DFT results

Within r2SCAN meta-GGA, cubic HfCu4Zn [F-43m] (remark: doubtful) is found to have an EPC constant λ of 0.105 and an electronic mean free path ℓ at room temperature of 24.68 nm.
Within BEEF-vdW, trigonal MgCd3Hg2S6 [P3m1] (-0.8% [11-20] uniaxial strain) is found to have a mean atomic volume of 26.4 Å3/atom.
Within DFT-LDA, AgNCO [Cmcm] (+1.6% biaxial strain in the (010) plane, other dimensions held) (remark: doubtful: it relaxed to a cell whose proportions differ from the given one's by over 8%) is found to have a strain energy per atom of 0.785 meV/atom and a mean in-plane stress σ_∥ (positive = tensile) of 0.951 GPa.
Within r2SCAN+SOC, orthorhombic K2AuBr3Cl [Amm2] is found to have a formation energy of -1.35 eV atom⁻¹.
Within TASK, wolframite-type nickel molybdate [P2/c] (-3% isotropic strain within the (001) plane) (remark: not the ground state) is found to have a magnetic moment per atom of 0.33 μ_B/atom.
Within optPBE-vdW, trigonal BaNb2F6 [P-31m] is found to have a mean atomic volume of 15.5 Å3/atom.
Nb3Au [P4/mmm] was studied in r2SCAN meta-GGA, where its computed band gap E_g equals 0.00 eV. When Nb3Au (A15, Pm-3n) is measured, the band gap is 0 eV (a metal, no gap).
tetragonal Zr2As [P4/nmm] was studied in r2SCAN+SOC, where its mean atomic volume equals 19.8 Å3/atom.
Within DFT (PBEsol), orthorhombic IrWO5 [Amm2] is found to have a near-Fermi-level density of states (DOS, window half-width ≈ 0.2 eV) of 0.239 states/eV per atom, a VRH shear modulus G of 90.67 GPa, a Young's modulus (Voigt–Reuss–Hill average) of 239.8 GPa, a ν_VRH of 0.322, a polycrystalline longitudinal elastic wave velocity v_l of 6.426 km s⁻¹ and a polycrystalline transverse sound velocity of 3.292 km s⁻¹.
trigonal Ga2AlN2P [P3m1] was studied in PET-MAD-S 1.6 (machine-learned potential) (remark: without LO-TO splitting), where its maximum zone-center phonon frequency (no LO-TO splitting) equals 742 cm⁻¹.
Within MACE-MPA-0 (machine-learned potential), tetragonal Y4AgCd [P4/mmm] is found to have a VRH shear modulus G of 23.72 GPa, a Young's modulus (Voigt–Reuss–Hill average) of 61.33 GPa, a c11 of 72.81 GPa, a c12 of 26.28 GPa, a c13 of 43.76 GPa and a c33 of 77.30 GPa.
tetragonal Zr4NiCo [I422] was studied in PET-OMat-S (machine-learned potential), where its maximum phonon frequency at Γ (simulation cell) equals 201.9 cm⁻¹.
Within MACE-MPA-0 (machine-learned potential), trigonal MgHg3Se3Te [P3m1] (remark: without LO-TO splitting) is found to have a maximum zone-center phonon frequency (no LO-TO splitting) of 250 cm⁻¹.
hexagonal MoN (molybdenum mononitride) [P63/mmc] (+0.5% [0001] uniaxial strain) was studied in HSE12s, where its minimum optical phonon frequency ω_min at the Γ point (imaginary modes negative) equals 126.2 cm⁻¹.
Xe [P63/mmc] (at 3 GPa) was studied in SevenNet-l3i5+D3(BJ) (machine-learned potential), where its mean atomic volume equals 49.4 Å3/atom.
CuAl2AsS2 [I-4m2] was studied in DFT (PBEsol), where its c13 equals 66.39 GPa, its c33 equals 112.1 GPa, its c44 equals 45.87 GPa, its ν_VRH equals 0.312, its polycrystalline longitudinal elastic wave velocity v_l equals 6.017 km s⁻¹ and its polycrystalline transverse sound velocity equals 3.146 km s⁻¹.
Within HSE06 hybrid DFT, orthorhombic VPt5 [Cmmm] is found to have a mean atomic volume of 15.0 Å3/atom.
Within HSE06 hybrid DFT, orthorhombic GaAl5As6 [Pmm2] is found to have a computed band gap E_g of 2.09 eV.
tetragonal Ir2InGe [P4/mmm] was studied in AM05, where its near-Fermi-level density of states (DOS, window half-width ≈ 0.2 eV) equals 0.264 states/eV per atom and its mean Fermi velocity ⟨v_F⟩ equals 7.626 10⁵ m/s.
trigonal CdZn2Se3 [P3m1] (at a pressure of 4.5 GPa) was studied in DFT (PBEsol) (remark: without LO-TO splitting), where its maximum zone-center phonon frequency (no LO-TO splitting) equals 249 cm⁻¹.
tetragonal GaAl2N3 [I-4m2] (-4.5% strain along the [001] axis, no transverse cell relaxation) was studied in r2SCAN meta-GGA, where its computed band gap E_g equals 3.87 eV. In the lab, GaAl2N3 (alloy, P63mc) shows a band gap of 4.87 eV (film, optical transmittance and reflectance).
Within PET-OMat-S (machine-learned potential), tetragonal Y2RuNi [P4/mmm] is found to have a mean atomic volume of 19.5 Å3/atom.
rhombohedral CsSbCl6 (cesium hexachloroantimonate) [R-3] (+1.2% isotropic strain within the (0001) plane) was studied in PET-OMat-S (machine-learned potential), where its mean atomic volume equals 35.4 Å3/atom.
B7N4P3 [I-4m2] (at 1.5 GPa) was studied in PET-OMAD-S (machine-learned potential), where its orientation-averaged phonon thermal conductivity at room temperature equals 123.2 W/(m K), its κ_L (⊥ c, 300 K) equals 149.3 W/(m K) and its isotropic average of the lattice thermal conductivity tensor at room temperature in the absence of isotopic disorder equals 134.7 W/(m K).